[PET-OMat-S (machine-learned potential)] tetragonal Ti4Mo5Al (space group P4/mmm) (remark: without LO-TO splitting): top optical phonon = 347 cm⁻¹
[MACE-MPA-0 (machine-learned potential)] tetragonal WRu2Ga (space group P4/mmm) (remark: without LO-TO splitting): top optical phonon = 193 cm⁻¹
[PET-OMAD-S (machine-learned potential)] orthorhombic Ge3SiC (space group Ima2) (remark: without LO-TO splitting): top optical phonon = 720 cm⁻¹
[SevenNet-l3i5 (machine-learned potential)] trigonal Ni2AgCuSn4 (space group P-3m1) (remark: without LO-TO splitting): top optical phonon = 220 cm⁻¹
[PET-MAD-S 1.6 (machine-learned potential)] rhombohedral Sc4AuCu2Zn (space group R-3m) (remark: without LO-TO splitting): top optical phonon = 228 cm⁻¹
[r2SCAN+D3(BJ)] orthorhombic C4H6I2N2Zn (space group Cmcm) (remark: without LO-TO splitting): top optical phonon = 3143 cm⁻¹
[DFT (PBEsol)] Mo4Ru2NiAl9 (space group P4mm) (remark: without LO-TO splitting): top optical phonon = 426 cm⁻¹
[rVV10] tetragonal carbon disulfide (space group P42/mnm), at 3 gigapascals (remark: without LO-TO splitting): top optical phonon = 1482 cm⁻¹ [measured: CS2 (Cmce) at ambient pressure: highest zone-centre phonon 1530 cm⁻¹ (ATR infrared)]
[HSE06+D3(BJ)] triclinic C16H22O8 (space group P-1), at 1 gigapascals (remark: without LO-TO splitting): top optical phonon = 3199 cm⁻¹
[SevenNet-l3i5 (machine-learned potential)] orthorhombic In2BNAs2 (space group Imm2) (remark: without LO-TO splitting): top optical phonon = 835 cm⁻¹
[DFT (PBEsol)] trigonal Nb3TiB2Sn2 (space group P3m1) (remark: without LO-TO splitting): top optical phonon = 650 cm⁻¹
[MACE-MPA-0 (machine-learned potential)] orthorhombic Al3NbO7 (space group Pnma) (remark: without LO-TO splitting): top optical phonon = 1018 cm⁻¹